Calculated properties

PET-OMat-S (machine-learned potential) run on Ti3MnPd4 intermetallic (P4/mmm), (001) biaxial strain, ε∥ = -2.4%, ε⊥ = 0 finished: E_strain = 18.84 meV per atom, average in-plane stress (σxx + σyy)/2 (tensile > 0) = -8.822 GPa
rMS-RPBEl run on MnFe2Pd2Ni7 intermetallic (Pmm2), (001) in-plane biaxial strain of -1.5% finished: magnetization M = 1.27 μB/atom
r²SCAN+D3(BJ) run on C14H10N4S4 (C2/m) finished: average DOS within approximately ±0.4 eV of the Fermi level = 0.169 states/eV per atom
GGA-PBEsol run on CoNiCu3Al5 (Cm) finished: average DOS within approximately ±0.2 eV of the Fermi level = 0.359 states/eV per atom
AM05 run on Cr2Pd3Pt5 intermetallic (Pm), ferromagnetic finished: average DOS within approximately ±0.2 eV of the Fermi level = 1.435 states/eV per atom, spin polarization near the Fermi level = 37.82 %, maximum local spin moment = 2.659 μB
r²SCAN run on zirconium ruthenium cobalt germanide (ZrRuCoGe) (F-43m) finished: magnetization M = 0.25 μB/atom
r²SCAN+rVV10 run on C6H6 (benzene) (Pbca), (010) biaxial strain, ε∥ = +2.25%, ε⊥ = 0 finished: harmonic average of the effective mass of holes over crystal directions = 2.471 m0
OFR2 run on strontium iron iridium germanide (Sr2FeIr4Ge3) (P-4m2), -1.5% [110] uniaxial strain finished: average DOS within approximately ±0.2 eV of the Fermi level = 0.560 states/eV per atom, spin polarization near the Fermi level = -32.86 %, maximum local spin moment = 2.894 μB
vdW-DF run on InTeF (P-1) finished: conduction-band effective mass = 0.31 m0
HSE run on In2Ga3AlAs6 (C222), +1.5% biaxial strain in the (001) plane finished: calculated electronic band gap = 0.95 eV
r²SCAN run on Pd3Ni3Ag2AuSn6 (R3), (10-10) biaxial strain, ε∥ = +2%, ε⊥ = 0 finished: mean distance to the closest neighbouring atom = 2.692 angstrom, minimum distance from Ag to its nearest neighbors = 2.776 angstrom, longest Ag bond length in the first coordination shell = 3.074 angstrom
r²SCAN run on Rb2SnH5F (I4mm) finished: atomic volume = 17.5 Å^3/atom
GGA-PBEsol run on rubidium nickel fluoride (Rb2NiF5) (P4/mmm), opposite spins on successive (100) layers finished: atomic volume = 17.7 Å^3/atom
GGA-PBEsol run on VPtGa intermetallic (Cmcm) finished: polycrystalline transverse sound velocity = 2.057 km s⁻¹, Debye temperature ΘD from the average sound velocity = 284.9 K
PET-MAD-S 1.6 (machine-learned potential) run on PdSe (palladium(II) selenide) (R-3m) (remark: doubtful: it includes the strain energy of another functional's geometry) finished: enthalpy of formation = -0.24 eV atom⁻¹
HSE run on titania(B) (C2/m) finished: atomic volume = 11.8 Å^3/atom; vs experiment: TiO2 (P42/mnm): volume 10.39 Å³/atom (300 K, diffraction)